DFT results

Pt₃SSe₅ (P3m1, No. 156), +1% biaxial strain parallel to (0001) | LDA | mean density of states in a window of roughly ±0.2 eV centred on EF: 0.233 states/eV per atom | strain energy: 1.938 meV/atom | mean in-plane stress (negative in compression): 1.684 GPa
HfTiZr₂O₈ (P-42m, No. 111), +3% strain applied along the [001] axis | r²SCAN (remark: doubtful) | hole effective mass (harmonic mean over directions): 2.916 m_0
HfTiSi₄ (Amm2, No. 38), +1.5% strain applied along the [100] axis | revPBE | calculated band gap: 0.00 eV
FeSi-type MnSi, -1% biaxial strain parallel to (001) | PBEsol | mean density of states in a window of roughly ±0.2 eV centred on EF: 0.666 states/eV per atom | spin polarization near EF: -44.55 % | maximum local spin moment: 1.000 μB [experiment: unstrained MnSi (cubic B20, P213): ordered moment 0.4 μB (for Mn, 0 K)]
Hf₂Zr₃O₁₀ (R-3m, No. 166), pressurized to 6 GPa | PBE | calculated minimum vertical band gap: 3.741 eV
AlIn₃PAs₃ (Pm, No. 6) | HSE06+D3(BJ) | calculated minimum vertical band gap: 0.985 eV
CdTe (P6₃/mmc, No. 194) | revPBE+D3(BJ) | ΔHf: -0.24 eV atom⁻¹ [experiment: CdTe (ZnS type, F-43m): formation enthalpy -24.33 kcal/mol (298 K)]
MgZn₂O₃ (R3, No. 146), pressurized to 10 GPa | revTPSS | calculated minimum vertical band gap: 1.581 eV [experiment: MgZn2O3 (alloy, P63mc): band gap 3.99 eV (film, optical transmission)]
KZnLaH₆ (P3m1, No. 156) | MACE-MPA-0 (machine-learned potential) | B0: 47 GPa
TaNb₂P₃ (Cm, No. 8) | MACE-MPA-0+D3(BJ) (machine-learned potential) (remark: without LO-TO splitting) | ω_max(Γ): 346 cm^-1
cubic ScN, +1.5% biaxial strain parallel to (001) | PET-OMat-S (machine-learned potential) | lowest optical-branch frequency at the BZ center (negative for an imaginary mode): 223.9 cm^-1
ZrMoCN (P3m1) | r²SCAN | mean density of states in a window of roughly ±0.2 eV centred on EF: 0.361 states/eV per atom | Fermi velocity averaged over the Fermi surface: 3.830 10⁵ m/s
Ta2WCN2 (P3m1) | PBEsol | V/N: 10.6 Å³ per atom
YNi₂Si₂ (I4/mmm, No. 139) | PBEsol | ρ: 5.986 g/cm^3 | mean nearest-neighbour distance: 2.429 Å | lattice parameter along the a axis: 3.929 Å | lattice parameter c: 9.434 Å | mean distance d_avg of the 4 nearest atoms from the Ni site: 2.279 Å [experiment: a = 3.955, c = 9.568 Å (powder, X-ray diffraction)]
ZnSnO₂ (P4mm, No. 99) | LDA (remark: doubtful: it includes the strain energy of another functional's geometry) | ΔHf: -1.33 eV atom⁻¹
Zn₇S₄Se₃ (R3m, No. 160), -0.8% biaxial strain parallel to (0001) | MACE-MPA-0 (machine-learned potential) | strain energy: 1.158 meV/atom | mean in-plane stress (negative in compression): -1.085 GPa
quartz-type BPO4 (P3121) | HSE06@PBE | calculated band gap: 9.26 eV
Se (P3₁21, No. 152) | HSE06+D3(BJ) | calculated minimum vertical band gap: 1.160 eV [experiment: smallest direct gap 1.95 eV (at an unstated temperature)]
BaPd₅ (P6/mmm, No. 191) | PBE | V/N: 19.8 Å³ per atom
β-Si3N4 (P63/m), -1% biaxial strain in the (10-10) plane | PBEsol | V/N: 10.3 Å³ per atom [experiment: unstrained Si3N4 (P63/m): volume 10.39 Å³/atom (150 K, diffraction)]
TiTa₃Co₈ (P-4m2, No. 115), -3% biaxial strain parallel to (001) | PBEsol | net magnetic moment μ: 0.17 μB per atom
PbF₂ (Fm-3m, No. 225) | GW (G₀W₀@PBE) | calculated band gap: 6.18 eV [experiment: band gap 5.0 eV (cubic)]
HfNiSi (F-43m), at 8 GPa | PBE | lowest optical-branch frequency at the BZ center (negative for an imaginary mode): 254.9 cm^-1 | linear birefringence (e-ray index minus o-ray index): 0.000
GeS₂ (Ibam, No. 72), -2.4% biaxial strain parallel to (001) | rVV10 | V/N: 24.7 Å³ per atom [experiment: unstrained GeS2 (I-42d): volume 22.88 Å³/atom (diffraction)]